Computed values

PBE run on palladium monosilicide (P4/nmm, no. 129) finished: ΔHf = -0.48 eV per atom; vs observed: PdSi (Pnma): formation enthalpy = -57.8 kJ/mol
PBE+D3(BJ) run on ReMo2S6 (Cm, no. 8) finished: mean Mo–neighbor distance (6 nearest neighbors) = 2.406 Å
MACE-MPA-0 (machine-learned potential) run on orthorhombic dicobalt phosphide, (010) face, 5.2 Å film finished: specific surface energy = 2.06 J/m2
RPBE run on Pt2GeSi, film, in (100) orientation,, about 7 Å thick (on the ordered crystal's own axes), with Ta for the outermost Ge finished: theoretical E_gap = 0.00 eV
PBE run on Ta2NbN3 (P-6) finished: ΔHf = -1.16 eV per atom
r2SCAN run on YB2C2 (P4/mbm, no. 127) finished: incompressibility = 184 GPa; vs observed: bulk modulus = 116 GPa (polycrystal)
PBEsol run on MoWSe4 (C2/m, no. 12), two-dimensional (2D) nanosheet, 1 layer finished: ionization potential = 5.37 eV
PBEsol run on GaHgScO4 (R3m, no. 160) (remark: doubtful) finished: hole effective mass (harmonic mean over directions) = 1.434 mₑ
HSE06@PBE run on trilithium antimonide (P6_3/mmc, no. 194), (11-20) face, 9.1 Å film finished: electron affinity (EA) = 3.10 eV; vs observed: Li3Sb (hexagonal, P63/mmc): electron affinity = 2.9 eV (n-type)
GLLB-SC run on BN (Fmm2), sheet, 5 layers finished: hole effective mass (harmonic mean over directions) = 1.562 mₑ
LDA run on beta-Si3N4 (P63/m), (0001) surface, 4.4 Å film finished: ionization potential = 6.10 eV
r2SCAN run on hafnium zirconate (I-4m2, no. 119) finished: a-axis lattice constant = 4.003 Å, c = 10.62 Å